Mg2Zn2S3Se (Amm2), +2% biaxial strain in the (100) plane by optB88-vdW => computed E$_{g}$ (direct) 1.901 eV
BiO$_{6}$Pb$_{2}$Ta (Pmm2), at 3 GPa by LDA => computed E$_{g}$ (direct) 1.213 eV
ZnSnO3 (P2/c), -3% biaxial strain in the (001) plane by HSEsol => computed E$_{g}$ (direct) 0.982 eV; vs lab value: unstrained ZnSnO3 (R-3): band gap 3.7 eV (powder, optical absorption)
HgS$_{2}$SbSe, two-dimensional crystal, +3.2% in-plane biaxial strain by HSE06@PBE => computed E$_{g}$ (direct) 2.104 eV
GeIn$_{3}$SbSe$_{7}$ (P3m1), biaxial ε$_{∥}$ = -1.5%, (0001) plane by GLLB-SC => computed E$_{g}$ (direct) 0.969 eV
MoS$_{4}$W (P$\bar{6}$m2), uniaxially strained by -2.4% along [11$\bar{2}$0] by PBE+D3(BJ) => computed E$_{g}$ (direct) 1.673 eV; vs lab value: unstrained MoS4W (alloy, P63/mmc): smallest direct gap 1.92 eV (80 K, reflectance)
thortveitite-type magnesium pyroarsenate, biaxial ε$_{∥}$ = -3%, (010) plane by PBE0@PBE => computed E$_{g}$ (direct) 5.954 eV
W3MoSe8 (P-6m2), on the lattice of W3MoS8 by PBE0@PBE => computed E$_{g}$ (direct) 2.837 eV
MoO$_{6}$W (Imma), (100)-plane biaxial strain: +1%, cell clamped out of plane by r2SCAN => computed E$_{g}$ (direct) 0.469 eV
cubic magnesium germanide by r2SCAN => computed E$_{g}$ (direct) 1.696 eV; vs lab value: smallest direct gap 1.64 eV
cubic caesium cadmium chloride by PBEsol => computed E$_{g}$ (direct) 2.245 eV; vs lab value: CsCdCl3 (P63/mmc): optical gap 4.75 eV (optical absorption)
Al$_{2}$AsP (R3m), biaxial ε$_{∥}$ = -3%, (0001) plane by PBE+D3(BJ) => computed E$_{g}$ (direct) 2.064 eV
TaNbO5 (P2/m), -2.4% biaxial strain in the (001) plane by HSE06@PBE => computed E$_{g}$ (direct) 4.782 eV
lithium metagermanate (Cmc2$_{1}$), biaxial ε$_{∥}$ = -2.4%, (001) plane by PBEsol => computed E$_{g}$ (direct) 3.841 eV; vs lab value: unstrained Li2GeO3 (Cmc21): optical gap 6.0 eV
CdZnGa4O8 (F-43m) by PBE0@PBE => computed E$_{g}$ (direct) 4.342 eV
BiSbTe$_{3}$ (R3m) by optB86b-vdW (remark: doubtful: the gap is so narrow that the bands may be crossed or inverted) => computed E$_{g}$ (direct) 0.066 eV
alpha-magnesium antimonide, biaxial ε$_{∥}$ = -2.25%, (0001) plane by GW (G0W0@PBEsol) => computed E$_{g}$ (direct) 1.971 eV
C$_{6}$Si$_{5}$Sn (Cm), biaxial ε$_{∥}$ = -3.6%, (001) plane by HSE06 => computed E$_{g}$ (direct) 3.445 eV
zinc telluride (P6$_{3}$mc), relaxed from P63mc polymorph 1 by GLLB-SC => computed E$_{g}$ (direct) 2.103 eV; vs lab value: ZnTe (cubic, F-43m): band gap 2.26 eV (300 K)
magnesium sulphide (P6$_{3}$mc), at 6 GPa by PBEsol => computed E$_{g}$ (direct) 3.748 eV
As$_{2}$CdPb$_{2}$ (Cmc2$_{1}$), +3% shear, axes [100] and [001] by PBE0@PBE => computed E$_{g}$ (direct) 1.277 eV
Ge$_{3}$N$_{8}$Si$_{3}$ (Pm), (001)-plane biaxial strain: +1.5%, cell clamped out of plane by HSE06@PBE => computed E$_{g}$ (direct) 4.663 eV
SSeW (P$\bar{3}$m1) by GFN1-xTB (tight binding) => computed E$_{g}$ (direct) 2.068 eV; vs lab value: SSeW (alloy, P63/mmc): optical gap 1.77 eV (1 layer, micro-photoluminescence peak)
B3 zinc(II) oxide by PBE => computed E$_{g}$ (direct) 0.709 eV; vs lab value: band gap 3.27 eV (zinc blende)
GaInSe$_{2}$ (R3m), biaxial ε$_{∥}$ = +1%, (0001) plane by LDA (remark: doubtful: the gap is so narrow that the bands may be crossed or inverted) => computed E$_{g}$ (direct) 0.075 eV
O$_{2}$PbSeTi (P4mm) by HSE06 => computed E$_{g}$ (direct) 1.897 eV
TiWO5 (Pm) by PBEsol => computed E$_{g}$ (direct) 1.551 eV
tetragonal scheelite bismuth orthovanadate (I4$_{1}$/a), initialized in the C2/c phase by AM05 => computed E$_{g}$ (direct) 2.251 eV
Ba3SrNb2O9 (P-3m1), +2% uniaxial strain along [0001] by HSE06@PBE => computed E$_{g}$ (direct) 4.968 eV
CuAu-I AlAs$_{2}$In, +1.6% strain along [110], no Poisson relaxation by GW (G0W0@PBE) => computed E$_{g}$ (direct) 1.046 eV
MgSeTe$_{2}$Zn$_{2}$ (P3m1) by r2SCAN => computed E$_{g}$ (direct) 1.068 eV
lanthanum yttrium oxide (C2/m) by PBEsol => computed E$_{g}$ (direct) 4.107 eV